According to HSE, Cu2CdSiS4 (#121) has a calculated energy gap of 2.33 eV. In experiments on Cu2CdSiS4 (Pmn21), the band gap is 2.52 eV (powder, UV/Vis/NIR diffuse reflectance).